Formula & Space group & Case & Method & Remark & Calculated minimum direct energy gap [eV] & experiment \\
\hline
tetragonal Ge₅N₈Si & I4̄ & (001)-plane biaxial strain: +0.75% & PBE0 & - & 4.378 & - \\
monoclinic Ba₂BiO₆Ta & C2/m & - & PBE & - & 2.470 & Ba2BiO6Ta (R-3): band gap 3.2 eV (film, 40 nm, optical absorption) \\
orthorhombic BiNbO₆Pb₂ & Pmm2 & - & HSE06@PBE & - & 2.623 & - \\
monoclinic Pb₃Se₂SnTe₂ & Pm & - & HSE06@PBE & doubtful: the step to a band edge, which was taken from another method's bands, may not hold here & 0.704 & - \\
S₂Zr & - & sheet, uniaxial strain of -0.75% parallel to the shortest primitive vector & WC & - & 1.556 & - \\
tetragonal CdS₂SeZn₂ & I4̄m2 & [100] axis strained uniaxially by +2% & PBEsol & - & 1.205 & - \\
cubic Br₆K₂Sn & - & (110)-plane biaxial strain: -1.5% & HSE06 & - & 2.214 & - \\
alpha-La₂S₃ & - & - & LDA & - & 0.729 & La2S3 (γ, Th3P4-defect structure, I-43d): optical gap 2.9 eV \\
monoclinic Mo₄S₅Se₃ & Cm & - & HSE06@PBE & - & 1.799 & - \\
BN & - & sheet & HSE06 & - & 6.131 & - \\
rhombohedral Sb₂Se₂Te & R3m & (0001)-plane biaxial strain: -1.5% & PBE0 & - & 0.831 & - \\
MoS₂ & - & sheet, uniaxial strain of +3% parallel to the shortest primitive vector & HSE06 & - & 2.141 & - \\
monoclinic CdO₆Zn₅ & Cm & - & PBE & - & 0.446 & - \\
Mg3Zn5O8 & P3m1 & +2% uniaxial strain along [1-100] & HSE06@PBE & - & 2.874 & - \\
In2Ga2SSe3 & P3m1 & -2% biaxial strain in the (0001) plane & HSE06@PBE & - & 1.772 & - \\
CdGa₂O₄ spinel & - & - & HSE06@PBE & - & 3.079 & band gap 3.5 eV (powder, diffuse reflectance) \\